According to r²SCAN, tetragonal Sr₂YRh₄Sb₃ [P-4m2] has a computed bandgap of 0.00 eV.

At the HSE level, orthorhombic Bi₃RuO₇ [C222₁] shows a computed bandgap of 1.07 eV.

At the HSE level, Rb2AgMg2F7 [I4/mmm] shows a computed bandgap of 5.42 eV.

According to r²SCAN, tetragonal MnPd₁₄Ag [P4/mmm] has a computed bandgap of 0.00 eV.

According to HSE, rhombohedral Sc₈GeTe₄Se₃ [R-3m] has a computed bandgap of 0.00 eV.

At the HSE level, triclinic CaCdP₂O₇ [P-1] shows a computed bandgap of 5.74 eV.

At the HSE level, BaCuMgF7 [P21/c] shows a computed bandgap of 3.52 eV.

At the HSE level, rhombohedral RbNpTeSe [R3m] shows a computed bandgap of 1.82 eV.

At the r²SCAN level, monoclinic Sc₃MgO [Cm] shows a computed bandgap of 0.00 eV.

At the r²SCAN level, hexagonal KNbSe₂ [P6₃/mmc] shows a computed bandgap of 0.87 eV.

According to HSE, monoclinic LaNiTeO₆ [C2] has a computed bandgap of 2.39 eV.

According to HSE, triclinic C₈H₆ClNO₄ [P-1] has a computed bandgap of 3.99 eV.

At the HSE level, monoclinic Hg₃MoF₆ [C2/m] shows a computed bandgap of 0.00 eV.

At the HSE level, trigonal PrPm₂N₃ [P-3m1] (remark: 4f levels left out) shows a computed bandgap of 0.58 eV.

At the HSE level, CsYbS2 [R-3m] shows a computed bandgap of 2.26 eV.

At the r²SCAN level, orthorhombic EuZrS₃ [Pnma] shows a computed bandgap of 0.06 eV. In experiments on it, the optical gap is 1.09 eV (at an unstated temperature, by ultraviolet-visible-near-infrared spectroscopy).